Simulation summary

Mg4Pt5Al (P4/mmm) was studied in r²SCAN, where its formation energy equals -0.96 eV per atom. Fe2B2O5 (P1) was studied in r2SCAN+U, where its formation energy equals -2.11 eV per atom. Within r²SCAN, Ni3TiSe2S2 (Cmm2) is found to have a formation energy of -0.67 eV per atom. Within r²SCAN, FeRh2Se4 (Cm) is found to have a formation energy of -0.44 eV per atom. Rb4MnAs2S8 (P-1) was studied in r2SCAN+rVV10, where its formation energy equals -0.93 eV per atom. Zr2PN (P6_3/mmc) was studied in r²SCAN, where its formation energy equals -1.65 eV per atom. Within r2SCAN+rVV10, C7H4CoO2S (C2/c) is found to have a formation energy of -0.26 eV per atom. Within r²SCAN, NbCoPt2 (Pmmn) is found to have a formation energy of -0.60 eV per atom. FrAgGeF6 (P312) was studied in r²SCAN, where its formation energy equals -2.49 eV per atom. Mg2GaSi (Amm2) was studied in r²SCAN, where its formation energy equals -0.12 eV per atom. Within r²SCAN, Hf3Cu4Ge2 (P-62m) is found to have a formation energy of -0.47 eV per atom. Y3MgN (R-3c) was studied in r²SCAN, where its formation energy equals -0.83 eV per atom. Within r²SCAN, Ti6MoIn (R-3m) is found to have a formation energy of -0.12 eV per atom. InVF3 (C2/m) was studied in r2SCAN+U+rVV10, where its formation energy equals -2.45 eV per atom. Tl2MnSiSe4 (I-42m) was studied in r2SCAN+rVV10, where its formation energy equals -0.65 eV per atom. HfMnAu4 (P4/mmm) was studied in r²SCAN, where its formation energy equals -0.44 eV per atom. Mg8NiSn2 (Immm) was studied in r²SCAN, where its formation energy equals -0.10 eV per atom. RuIrGaSi (F-43m) was studied in r²SCAN, where its formation energy equals -0.51 eV per atom. Sc6PdSi2 (P-62m) was studied in r²SCAN, where its formation energy equals -0.63 eV per atom. Ba5Sb9 (Fdd2) was studied in r2SCAN+rVV10, where its formation energy equals -0.88 eV per atom. NaPtPaSe3 (Cmcm) was studied in r²SCAN, where its formation energy equals -1.28 eV per atom. Within r²SCAN, Co2MnGe (P4/mmm) is found to have a formation energy of -0.20 eV per atom. When Co2MnGe (Fm-3m) is measured, the formation enthalpy is -126.4 kJ/mol (powder, 298 K, high-temperature direct synthesis calorimetry). Within r²SCAN, Sc3TiNb3N8 (R-3m) is found to have a formation energy of -1.69 eV per atom. Fe3Rh4In (P4/mmm) was studied in r²SCAN, where its formation energy equals -0.29 eV per atom.